Crystal	Symmetry	Case	Theory	Result	experiment
Li2RaGeSe4	I-42m	-	r²SCAN	lattice constant a 7.063 Å; lattice constant c 8.636 Å; density 4.844 g/cm³; mean distance to the nearest neighbour 2.568 Å	-
Zn2TaN3	Cmc21	-	r²SCAN	lattice constant a 9.798 Å; lattice constant b 5.733 Å; lattice constant c 5.376 Å; density 7.780 g/cm³; mean distance to the nearest neighbour 1.958 Å; mean distance from Ta to its 4 nearest neighbours 1.948 Å	-
Fe4Al3	I4/mmm	ε_[001] = +4.5%, uniaxial	r²SCAN	lattice constant a 2.984 Å; lattice constant c 20.29 Å; density 5.593 g/cm³; mean distance to the nearest neighbour 2.498 Å; shortest distance from Fe to its first shell of neighbours 2.455 Å; longest distance from Fe to its first shell of neighbours 3.258 Å	-
Au3In	Pmmn	-1.5% biaxial strain in the (001) plane	r²SCAN	lattice constant a 4.622 Å; lattice constant b 5.931 Å; lattice constant c 5.322 Å; density 16.07 g/cm³; mean distance to the nearest neighbour 2.887 Å; shortest distance from In to its first shell of neighbours 2.883 Å	Au3In (Pmmn): a = 4.746, b = 5.864, c = 5.168 Å (diffraction, on the paper's own axes)
In4NP3	R3m	-	r²SCAN	lattice constant a 4.022 Å; lattice constant c 39.56 Å; density 5.090 g/cm³; mean distance to the nearest neighbour 2.408 Å	-
HfZr2NbN4	Pmm2	-	r²SCAN	lattice constant a 3.115 Å; lattice constant b 5.497 Å; lattice constant c 5.407 Å; density 9.144 g/cm³; mean distance to the nearest neighbour 2.258 Å	-
Nb2VBi	P4/mmm	-	r²SCAN	lattice constant a 3.533 Å; lattice constant c 5.973 Å; density 9.930 g/cm³; mean distance to the nearest neighbour 2.782 Å; mean distance from Nb to its 14 nearest neighbours 3.101 Å	-
Ba4O3F	Pm-3m	-	r²SCAN	lattice constant a 5.527 Å; density 6.061 g/cm³; mean distance to the nearest neighbour 2.764 Å	-
Ba2Mn2FeCoP4	C222	at 6 GPa	r²SCAN	lattice constant a 5.326 Å; lattice constant b 11.96 Å; lattice constant c 5.327 Å; density 6.096 g/cm³; mean distance to the nearest neighbour 2.391 Å; shortest distance from Co to its first shell of neighbours 2.187 Å	-
Nb6Pt3CuNi2	C2/m	-	r²SCAN	lattice constant a 9.763 Å; lattice constant b 5.503 Å; lattice constant c 6.828 Å; density 11.99 g/cm³; mean distance to the nearest neighbour 2.742 Å; β of the conventional cell 91.78 °	-
Pb2Ti3O8	C2/m	under biaxial strain of +0.5% in the (010) plane	r²SCAN	lattice constant a 12.47 Å; lattice constant b 5.990 Å; lattice constant c 5.170 Å; density 6.265 g/cm³; mean distance to the nearest neighbour 2.000 Å; shortest distance from Pb to its first shell of neighbours 2.289 Å	-
ScInAl2O6	P-3m1	P = 4 GPa	HSE	lattice constant a 3.219 Å; lattice constant c 11.60 Å; density 4.941 g/cm³; mean distance to the nearest neighbour 1.910 Å; shortest distance from Al to its first shell of neighbours 1.845 Å; longest distance from Al to its first shell of neighbours 1.869 Å	-
Sc3HfZr2Ni6	C2/m	-1% biaxial strain in the (001) plane	r²SCAN	lattice constant a 8.943 Å; lattice constant b 6.235 Å; lattice constant c 7.175 Å; density 7.446 g/cm³; mean distance to the nearest neighbour 2.662 Å; shortest distance from Hf to its first shell of neighbours 2.664 Å	-
Zr2Ge	I4/mcm	-	r²SCAN	lattice constant a 6.668 Å; lattice constant c 5.408 Å; density 7.047 g/cm³; mean distance to the nearest neighbour 2.807 Å	-
Cs5AgCl4	I4/mmm	+1.6% uniaxial strain along [001]	HSE	lattice constant a 5.060 Å; lattice constant c 36.46 Å; density 3.252 g/cm³; mean distance to the nearest neighbour 3.540 Å; shortest distance from Ag to its first shell of neighbours 3.578 Å; longest distance from Ag to its first shell of neighbours 3.851 Å	-
H3F2	P1	P = 6 GPa	r²SCAN+D3(BJ)	lattice constant a 3.331 Å; density 1.882 g/cm³; shortest distance from H to its first shell of neighbours 0.737 Å; change in volume -35.06 %	-